{"formula": "VIn3O4Cl4", "sg": "Fmm2", "xc": "MACE-MPA-0+D3(BJ) (machine-learned potential)", "atomic volume [Å³ per atom]": 19.3}
{"formula": "Pb2Sn2S3Se", "sg": "Cm", "xc": "HSE", "atomic volume [Å³ per atom]": 26.3}
{"formula": "Ti2Pb", "sg": "Cmcm", "xc": "GGA-PBEsol", "atomic volume [Å³ per atom]": 18.5}
{"formula": "Ti2PtAl3", "sg": "Cmmm", "xc": "r²SCAN", "atomic volume [Å³ per atom]": 15.3}
{"formula": "VNO5", "sg": "P4/nmm", "xc": "PBEsol+U+D3(BJ)-ATM", "atomic volume [Å³ per atom]": 10.2}
{"formula": "Ba2Bi2O5", "sg": "P2_1/c", "xc": "DFT-LDA", "atomic volume [Å³ per atom]": 17.7}
{"formula": "Cd6Te5Se", "sg": "Cm", "xc": "r²SCAN", "atomic volume [Å³ per atom]": 34.1}
{"formula": "InSb3STe5", "sg": "Cm", "xc": "r2SCAN+D3(BJ)", "atomic volume [Å³ per atom]": 31.2}
{"formula": "CaFAt", "sg": "P4/nmm", "xc": "r2SCAN+D3(BJ)", "atomic volume [Å³ per atom]": 25.4}
{"formula": "SiSSe", "sg": "Ima2", "xc": "r2SCAN+D3(BJ)", "atomic volume [Å³ per atom]": 26.4}
{"formula": "Ti2S", "sg": "P6_3/mmc", "xc": "GFN1-xTB (tight binding)", "atomic volume [Å³ per atom]": 16.8, "measured": "Ti2S (Pnnm): volume 14.72 Å³/atom (diffraction)"}
{"formula": "Al3BP4", "sg": "Pmm2", "xc": "PET-MAD-S 1.6 (machine-learned potential)", "atomic volume [Å³ per atom]": 18.2}